* Fe5 Nd3 O12 in Ia$\bar{3}$d: r2SCAN+U volume per atom 13 Å³/atom [experiment: volume = 12.54 Å³/atom (298 K, diffraction)]
* Ca1 La2 Mg1 N1 in P4/mmm: r2SCAN+rVV10 nitrogen electric field gradient (V$_{zz}$) 2.11 ×10²¹ V/m², N-site field-gradient asymmetry parameter 0.00, size of the N NMR quadrupolar coupling C$_Q$ 1.04 MHz, highest NQR transition frequency for N 0.781 MHz
* Sb4 V5 in I4/m: r²SCAN antimony electric field gradient (V$_{zz}$) -15.6 ×10²¹ V/m², Sb-site field-gradient asymmetry parameter 0.00, size of the Sb NMR quadrupolar coupling C$_Q$ 205 MHz, highest NQR transition frequency for Sb 61.5 MHz
* Al1 Au1 Sr2 in P2$_1$/m: r²SCAN occupation n_5d per Au atom 9.8, occupied Au 5d band center relative to the Fermi level -4.92 eV, occupation n_3p per Al atom 3.1, occupied Al 3p band center relative to the Fermi level -1.59 eV
* Nb2 Ta1 Ti8 in C2/m: r²SCAN tantalum electric field gradient (V$_{zz}$) -13.0 ×10²¹ V/m², Ta-site field-gradient asymmetry parameter 0.83, size of the Ta NMR quadrupolar coupling C$_Q$ 1000 MHz, highest NQR transition frequency for Ta 199 MHz, niobium electric field gradient (V$_{zz}$) -5.50 ×10²¹ V/m², Nb-site field-gradient asymmetry parameter 0.55
* Al1 Y6 Zn5 in Cmmm: r²SCAN absorption cross section per particle volume (C$_{abs}$/V) for a small sphere immersed in water, 400 to 700 nm 15 μm²/μm³, absorption cross section per particle volume (C$_{abs}$/V) for a small sphere immersed in water, 700 to 1350 nm 5.4 μm²/μm³
* Mn1 Si1 Yb1 in Pnma: r²SCAN ρλ along the worst axis 62.4 ×10⁻¹⁶ Ω m²
* Ta2W3Mo4 in P-3m1: r²SCAN E$_f$ -0.1 eV atom⁻¹
* KTiS2 in R-3m: r²SCAN imaginary dielectric function ε$_2$ (interband only) at 3 eV 3.1, imaginary dielectric function ε$_2$ (interband only) at 5 eV 7.5
* B6 Co22 Sb1 in Fm$\bar{3}$m: r²SCAN E$_f$ 0.0 eV atom⁻¹
* LaAcInN3 in P21/m: r²SCAN occupation n_5p per In atom 1.0, band center ε_5p − E$_{VBM}$ of occupied In states -2.73 eV, occupation n_6d per Ac atom 1.3, band center ε_6d − E$_{VBM}$ of occupied Ac states -2.36 eV, occupation n_5f per Ac atom 0.5, band center ε_5f − E$_{VBM}$ of occupied Ac states -2.04 eV
* Mn1 Rh1 Zn2 in Fm$\bar{3}$m: r²SCAN average volume of manganese atoms by Bader partitioning 11.7 Å^3, average volume of rhodium atoms by Bader partitioning 18.3 Å^3, average volume of zinc atoms by Bader partitioning 12.2 Å^3